Compound; Symmetry; Case; Method; Atomic volume [Å³ per atom]; measured
β-TeO3; -; ε_[0001] = +3%, uniaxial; r2SCAN; 11.6; unstrained TeO3 (R-3c): volume = 11.27 Å³/atom (diffraction)
AgTi; Pmma, orthorhombic; ε_biax = -1.2% in the (010) plane; r2SCAN; 17.0; unstrained AgTi (P4/mmm): volume = 17.17 Å³/atom (diffraction)
SrNiSi; P4/nmm; -0.5% biaxial strain in the (001) plane; r2SCAN; 23.4; -
GaFeMn2; F-43m, cubic; ε_biax = -3% in the (001) plane; PET-OMat-S (machine-learned potential); 11.8; -
Al2GaAuLa; Imm2, orthorhombic; -; PBEsol; 20.3; -
Pd7Zn; Fm-3m; -; r²SCAN+SOC; 14.7; -
HfTi2CN2; I4/mmm, tetragonal; -; PBEsol; 10.4; -
RhGeO4; Cmmm; -; r2SCAN; 9.9; -
NaCu3SSe; P3m1; -; PBEsol; 21.0; -
ordered In0.4Sc0.6N; C2/m, monoclinic; -; PBEsol; 11.7; -
AlMg3Ba2; R-3m, rhombohedral; -; mBEEF; 31.4; AlMg3Ba2 (P63/mmc): volume = 29.41 Å³/atom (293 K, diffraction)
Cu2BaS2; I41/amd, tetragonal; -; mBEEF; 25.8; Cu2BaS2 (Pnma): volume = 19.51 Å³/atom (diffraction)
Ti2TaNbCu8; C2/m; +1% biaxial strain in the (010) plane; HSE06; 13.6; -
rock-salt SrO; -; ε_biax = -2.4% in the (110) plane; PET-OMAD-S (machine-learned potential); 16.3; unstrained SrO (Fm-3m): volume = 17.01 Å³/atom (diffraction)
InMgCa; P4/nmm, tetragonal; under 4 GPa; PET-OMat-S (machine-learned potential); 25.6; -
CaCuP; P63/mmc; -; HSE06; 18.6; -
Ag2CdSiS4; Pmn21; +1.6% biaxial strain in the (010) plane; PBEsol+D3; 21.2; -
SnMgPbSe3; Imm2, orthorhombic; -; MACE-MPA-0 (machine-learned potential); 26.6; -
chalcopyrite InCuTe2; -; ε_biax = -0.5% in the (110) plane; PBEsol; 29.4; unstrained InCuTe2 (I-42d): volume = 29.33 Å³/atom (diffraction)
fcc Cu; -; -; rSCAN; 11.6; volume = 11.60 Å³/atom (diffraction)
ordered Ge0.5Si0.5C; R3m, rhombohedral; ε_[0001] = -1%, uniaxial; GFN1-xTB (tight binding); 12.1; -
TaW3Mo4; Pmmm; -; EAM (force field); 16.1; -
TaZr2SiC4; P3m1, trigonal; ε_biax = +3% in the (11-20) plane; MACE-MPA-0 (machine-learned potential); 14.9; -
c-Zr3N4; I-43d, cubic; ε_biax = -0.5% in the (110) plane; AM05; 10.7; unstrained Zr3N4 (I-43d): volume = 10.94 Å³/atom (diffraction)
PtS2Cl2; C2/m, monoclinic; ε_[010] = +2.4%, uniaxial; rev-vdW-DF2; 21.0; -
ordered ZrTe0.25Se1.75; P3m1, trigonal; -; r²SCAN+D3(BJ); 26.4; -
PbAg3Ba; Fmm2, orthorhombic; -; HSE06; 27.6; -
Li2GeS3; Imm2, orthorhombic; -; HSE06; 20.1; -
B20 RuGe; -; ε_[111] = -1%, uniaxial; PET-OMat-S (machine-learned potential); 14.6; -
Al2GaB2N5; Imm2, orthorhombic; -; optPBE-vdW; 8.8; -
CuAuAgSbTe4; P222, orthorhombic; -; PBEsol; 25.7; -
CoScC2; Amm2, orthorhombic; -; LDA; 9.9; -